Simulation summary

| formula | symmetry | case | functional | remark | result | experimental value |
|---|---|---|---|---|---|---|
| Ta$_2$GeSi$_3$ | C2 | - | GGA-PBEsol | - | calculated density 9.716 g/cm³; mean nearest-neighbour (NN) spacing 2.557 Å; unit cell dimension a 4.810 Å; unit-cell parameter b 8.488 Å; unit-cell parameter c 4.965 Å; β (conventional cell) 119.0 degrees | - |
| Pb$_2$AlBiO$_6$ | P4/mmm | - | LDA | doubtful | calculated density 9.764 g/cm³ | - |
| CoFeF$_4$ | Cmmm | - | GGA-PBE | - | calculated density 4.301 g/cm³; mean nearest-neighbour (NN) spacing 2.026 Å; unit cell dimension a 6.690 Å; unit-cell parameter b 6.782 Å; unit-cell parameter c 3.247 Å; average nearest-neighbor distance at the 6-coordinate Fe site 2.076 Å | - |
| zinc-blende SiGe | F-43m | +1.6% biaxial strain in the (110) plane | GGA-PBEsol | - | calculated density 3.841 g/cm³; mean nearest-neighbour (NN) spacing 2.409 Å; shortest bond length from Ge to its first coordination sphere 2.409 Å; longest center-to-vertex distance in the Ge coordination polyhedron 2.428 Å; strain along the (110) plane normal -0.687 % | - |
| CoAg | P4/mmm | - | GGA-PBEsol | - | calculated density 10.09 g/cm³; mean nearest-neighbour (NN) spacing 2.640 Å; unit cell dimension a 2.640 Å; unit-cell parameter c 3.938 Å; average nearest-neighbor distance at the 12-coordinate Ag site 2.689 Å | - |
| barium aluminum niobate | P4/mmm | - | GGA-PBE | - | calculated density 6.160 g/cm³; mean nearest-neighbour (NN) spacing 2.151 Å; unit cell dimension a 4.042 Å; unit-cell parameter c 8.093 Å; average nearest-neighbor distance at the 12-coordinate Ba site 2.864 Å | - |
| TiCd | R$\bar{3}$m | - | r²SCAN | - | calculated density 7.072 g/cm³; mean nearest-neighbour (NN) spacing 2.939 Å; unit cell dimension a 2.939 Å; unit-cell parameter c 15.09 Å; minimum Cd–neighbor distance d$_{min}$ 2.939 Å | - |
| ZrSi$_2$C$_3$ | P3m1 | - | GGA-PBE | - | calculated density 4.088 g/cm³; mean nearest-neighbour (NN) spacing 1.959 Å; unit cell dimension a 3.246 Å; unit-cell parameter c 16.33 Å; average nearest-neighbor distance at the 4-coordinate Zr site 2.135 Å | - |
| Si$_7$Ge | P$\bar{4}$3m | +1.2% biaxial strain in the (001) plane | r²SCAN | - | calculated density 2.699 g/cm³; mean nearest-neighbour (NN) spacing 2.374 Å; shortest bond length from Ge to its first coordination sphere 2.403 Å; longest center-to-vertex distance in the Ge coordination polyhedron 2.403 Å; strain along the (001) plane normal -0.877 % | - |
| ZnBC | P-6m2 | - | r²SCAN | - | calculated density 4.580 g/cm³; mean nearest-neighbour (NN) spacing 1.924 Å; unit cell dimension a 2.679 Å; unit-cell parameter c 5.144 Å; average nearest-neighbor distance at the 18-coordinate Zn site 2.894 Å | - |
| cubic Ag2O | Pn-3m | -2.4% biaxial strain in the (001) plane | GGA-PBE | - | calculated density 6.920 g/cm³; mean nearest-neighbour (NN) spacing 2.085 Å; shortest bond length from Ag to its first coordination sphere 2.085 Å; longest center-to-vertex distance in the Ag coordination polyhedron 2.085 Å; strain along the (001) plane normal 4.493 % | unstrained Ag2O (cubic, Pn-3m): density = 7.22 g/cm³ (298 K) |
| Na$_2$NbSbO$_6$ | R$\bar{3}$ | - | GGA-PBE | - | calculated density 4.918 g/cm³; mean nearest-neighbour (NN) spacing 2.071 Å; unit cell dimension a 5.528 Å; unit-cell parameter c 13.65 Å; mean distance between the Na site and its first-shell neighbors 2.532 Å | - |
| Ni3Ru2Al3 | Pmm2 | - | GGA-PBE | - | calculated density 7.518 g/cm³; mean nearest-neighbour (NN) spacing 2.498 Å; unit cell dimension a 3.873 Å; unit-cell parameter b 3.901 Å; unit-cell parameter c 6.713 Å; average nearest-neighbor distance at the 14-coordinate Ni site 2.729 Å | - |
| NbPtS$_2$Se$_2$ | P3m1 | - | PBE+D3(BJ) | - | calculated density 6.991 g/cm³; mean nearest-neighbour (NN) spacing 2.496 Å; unit cell dimension a 3.512 Å; unit-cell parameter c 11.34 Å; average nearest-neighbor distance at the 6-coordinate Nb site 2.506 Å | - |
| FePd$_2$Pt | Fmmm | spins alternating (100) planes | GGA-PBE | - | calculated density 13.05 g/cm³; mean nearest-neighbour (NN) spacing 2.710 Å | - |
| Sr$_2$HfPbO$_6$ | P4/mmm | - | GGA-PBE | - | calculated density 7.331 g/cm³; mean nearest-neighbour (NN) spacing 2.254 Å; unit cell dimension a 4.210 Å; unit-cell parameter c 8.397 Å; average nearest-neighbor distance at the 6-coordinate Pb site 2.123 Å | - |
| InGaSe$_2$Te | R3m | - | PBE+D3(BJ) | - | calculated density 6.343 g/cm³; mean nearest-neighbour (NN) spacing 2.725 Å; unit cell dimension a 3.973 Å; unit-cell parameter c 27.00 Å; average nearest-neighbor distance at the 6-coordinate In site 2.799 Å | - |
| AZTS | I$\bar{4}$2m | - | r²SCAN | - | calculated density 4.783 g/cm³; mean nearest-neighbour (NN) spacing 2.411 Å; unit cell dimension a 5.482 Å; unit-cell parameter c 12.20 Å; minimum Sn–neighbor distance d$_{min}$ 2.426 Å | a = 5.786, c = 10.829 Å (pirquitasite, stannite type); Ag2ZnSnS4 (pirquitasite, I-4): density = 4.822 g/cm³ (calculated from X-ray cell, X-ray diffraction) |
| In$_3$GaP$_4$ | P$\bar{4}$3m | - | GGA-PBEsol | - | calculated density 4.658 g/cm³; mean nearest-neighbour (NN) spacing 2.443 Å; unit cell dimension a 5.767 Å; average nearest-neighbor distance at the 4-coordinate P site 2.499 Å | - |
| HgZnSn$_2$O$_6$ | R3 | - | GGA-PBE | - | calculated density 7.687 g/cm³; mean nearest-neighbour (NN) spacing 2.098 Å; unit cell dimension a 5.523 Å; unit-cell parameter c 14.70 Å; average nearest-neighbor distance at the 6-coordinate Hg site 2.483 Å | - |
| NaPdGa$_6$ | P4/mmm | - | GGA-PBE | - | calculated density 5.713 g/cm³; mean nearest-neighbour (NN) spacing 2.665 Å; unit cell dimension a 4.358 Å; unit-cell parameter c 8.384 Å; average nearest-neighbor distance at the 16-coordinate Na site 3.422 Å | - |
| matlockite-type PbFI | - | - | GGA-PBE | - | calculated density 6.512 g/cm³; mean nearest-neighbour (NN) spacing 2.855 Å; unit cell dimension a 4.224 Å; average nearest-neighbor distance at the 13-coordinate I site 3.859 Å | a = 4.237, c = 8.8 Å (single crystal, single-crystal diffraction) |
| YSc$_2$In$_3$N$_6$ | I4mm | - | GGA-PBEsol | - | calculated density 6.760 g/cm³; mean nearest-neighbour (NN) spacing 2.262 Å; unit cell dimension a 4.644 Å; unit-cell parameter c 27.67 Å | - |
| Co$_4$AlSi | P$\bar{6}$m2 | - | GGA-PBE | - | calculated density 7.199 g/cm³; mean nearest-neighbour (NN) spacing 2.339 Å; unit cell dimension a 3.976 Å; unit-cell parameter c 4.898 Å; mean distance between the Co site and its first-shell neighbors 2.541 Å | - |